Experiment gives HgS (phase not stated) a formation enthalpy of -57.7 kJ/mol, or -0.299 eV/atom. r²SCAN gives HgS (P3m1) an energy of formation of -0.2 eV/atom.
r²SCAN predicts that Ca3Mg (Cmcm, no. 63) (+1.5% strain along the [001] axis, no transverse cell relaxation) has a density of states within about 0.2 eV of the Fermi level of 1.111 states/eV per atom and a uniaxial stress, positive in tension of 0.445 GPa.
GLLB-SC predicts that GaAl5P6 (P31m, no. 157) (+0.5% strain applied along the [11-20] axis) has a calculated band gap of 2.8 eV.
MGGAC gives K2TlPO4 (Imm2) an onset of strong absorption (10 per μm) of 4.745 eV, a reflectance at 589 nm of 7.566 %, a refractive index at 589 nm of 1.759, an extinction coefficient at 589 nm of 0.000, a refractive index at 193 nm of 1.784 and an extinction coefficient at 193 nm of 0.829.
PET-OMat-S (machine-learned potential) predicts that RhNi7 (Fm-3m, no. 225) has a volume of 11 Å³/atom.
r²SCAN gives HfFeGa2 (Cmcm) a density of states within about 0.2 eV of the Fermi level of 0.411 states/eV per atom, a spin polarisation near the Fermi level of -49.50 % and a largest spin moment on one atom of 2.106 μB.
r2SCAN+D3(BJ)-ATM+SOC gives V5W2 (R-3m, no. 166) a calculated band gap of 0.0 eV.
Measurements on Ga2O3 (alpha (corundum, rhombohedral), R-3c) find an electron mass of 0.297 m_e (film, in the basal plane, infrared ellipsometry). r²SCAN predicts that alpha-gallium oxide (+2.4% (10-10) biaxial strain, out-of-plane dimension fixed) has a mean electron mass of 0.23 m_e.
r²SCAN predicts that CrB-type niobium monoboride (+3% (010) biaxial strain, out-of-plane dimension fixed) has a reflectance at 589 nm of 52.19 %, a refractive index at 589 nm of 3.126, an extinction coefficient at 589 nm of 3.022, a refractive index at 193 nm of 2.032 and an extinction coefficient at 193 nm of 2.303.
optB88-vdW gives Cd3ZnS2Te2 (R3m) (+0.5% biaxial strain in the (0001) plane) a volume of 30 Å³/atom.
r²SCAN gives In2AlGaSe4 (P1, no. 1) (biaxial ε∥ = +1.6%, (010) plane) a mean electron mass of 0.19 m_e.
PBEsol+DMFT predicts that TiTaCo3Ir (R3m, no. 160) has a largest lasting moment of a d shell in the paramagnet of 0.408 μB, a largest instantaneous moment of a d shell of 1.615 μB and a mass enhancement of the quasiparticles of 1.456.
r²SCAN predicts that TaTiSi3C5 (Cm, no. 8) has a volume of 12 Å³/atom.
MACE-MPA-0 (machine-learned potential) gives Lu4CO3 (Cmmm) (-1.5% biaxial strain in the (001) plane) an energy relative to the unstrained cell of 5.601 meV/atom and a mean in-plane stress, positive in tension of -4.731 GPa.
DD-PBE0 predicts that In5Br4I (C2/m, no. 12) has a calculated smallest direct gap of 1.927 eV.
r²SCAN gives RbCeS2 (R-3m, no. 166) (sheared by +6.75% between the [11-20] and [0001] axes) a largest spin moment on one atom of 0.990 μB, an energy relative to the unstrained cell of 10.01 meV/atom and a shear stress of 1.572 GPa.